FeB-type LaSi (Pnma) (at 4 GPa) was studied in WC, where its density of states within about 0.2 eV of the Fermi energy equals 0.876 states/eV per atom.
Within DFT (PBEsol), a sheet of HfSe2 (in-plane strain: +0.5%, biaxial) is found to have an E_vac − E_CBM of 5.6 eV.
rhombohedral BaAl2PbO6 (R32) was studied in optB86b-vdW (remark: doubtful: it includes the strain energy of another functional's geometry), where its heat of formation equals -2.4 eV per atom.
Within DFT (PBEsol), tetragonal NbP (I4_1md) (under biaxial strain of +2.25% in the (001) plane) is found to have a lowest zone-center optical phonon frequency (negative if imaginary) of 173.7 cm⁻¹.
Experiment gives unstrained LiC (Immm) a highest zone-centre phonon of 1872 cm⁻¹ (powder, Raman at room temperature). Within DFT (PBEsol), orthorhombic LiC (Immm) (under biaxial strain of +2% in the (010) plane) (remark: without LO-TO splitting) is found to have a maximum zone-center phonon frequency (no LO-TO splitting) of 1886 cm⁻¹.
Within r²SCAN+D3(BJ), Hf2P3I3 (Pm) is found to have a heat of formation of -0.6 eV per atom.
Within r2SCAN meta-GGA, tetragonal WO3 (P4/nmm) (under biaxial strain of -1% in the (001) plane) is found to have a strain energy per atom of 4.328 meV/atom and an average of the two in-plane principal stresses (tension taken as positive) of -4.657 GPa.
bismoclite (BiOCl) (pressure: 6 GPa) was studied in PET-OMat-S+D3(BJ) (machine-learned potential) (remark: without LO-TO splitting), where its maximum zone-center phonon frequency (no LO-TO splitting) equals 500 cm⁻¹.
Experimentally, InFeO3 (P63/mmc) has a volume of 11.67 Å³/atom (296 K, diffraction). cubic InFeO3 (Pm-3m) was studied in PBE+U (remark: doubtful), where its volume per atom equals 11 A^3/atom.
Within PBE+D3(BJ), trigonal Al4Se3S (P3m1) is found to have a lowest zone-center optical phonon frequency (negative if imaginary) of 21.93 cm⁻¹ and an orientationally averaged electronic relative permittivity ε_r,∞ of 6.547.
Within optB88-vdW, tetragonal Ge5SiN8 (I-4) (under biaxial strain of -1.5% in the (100) plane) is found to have a calculated band-gap energy of 2.4 eV.
Within PET-OMAD-S (machine-learned potential), monoclinic Cu2Ga2SSe3 (C2) is found to have a lowest zone-center optical phonon frequency (negative if imaginary) of 60.20 cm⁻¹.